Simulation summary

PBEsol predicts that SnSiGe2 (space group Fmm2) (+1% biaxial strain in the (001) plane) has a mean atomic volume of 26.5 Å³ per atom.

r2SCAN predicts that WS2 (space group Fd-3m) has a mean atomic volume of 17.6 Å³ per atom. Experimentally, WS2 (R3m) has a volume of 17.74 Å³/atom (diffraction).